ZnSn3O4 (space group I4mm), sheet, 3 layers by r2SCAN+D3(BJ) → hole mass (harmonic mean over directions) 0.917 m_e
rock-salt lead monotelluride (space group Fm-3m, No. 225) by PBE → volume 35.4 Å³/atom [experiment: volume 33.90 Å³/atom (diffraction)]